{"compound": "anatase TiO2", "space_group": "I41/amd", "system": "-1% uniaxial strain along [110]", "method": "Buckingham (force field)", "remark": "without LO-TO splitting", "maximum zone-center phonon frequency (no LO-TO splitting) [cm⁻¹]": 836, "lab value": "unstrained TiO2 (anatase, I41/amd): highest zone-centre phonon 639 cm⁻¹ (powder, Raman)"}
{"compound": "ZnMn", "space_group": "No. 221", "method": "GGA-PBEsol", "remark": "without LO-TO splitting", "maximum zone-center phonon frequency (no LO-TO splitting) [cm⁻¹]": 253}
{"compound": "SnGe3", "space_group": "No. 156", "method": "LDA", "remark": "without LO-TO splitting", "maximum zone-center phonon frequency (no LO-TO splitting) [cm⁻¹]": 280}
{"compound": "R8 Si", "system": "at 5 GPa", "method": "PET-OMAD-S (machine-learned potential)", "remark": "without LO-TO splitting", "maximum zone-center phonon frequency (no LO-TO splitting) [cm⁻¹]": 518, "lab value": "Si (Fd-3m) at ambient pressure: highest zone-centre phonon 520 cm⁻¹ (Raman scattering)"}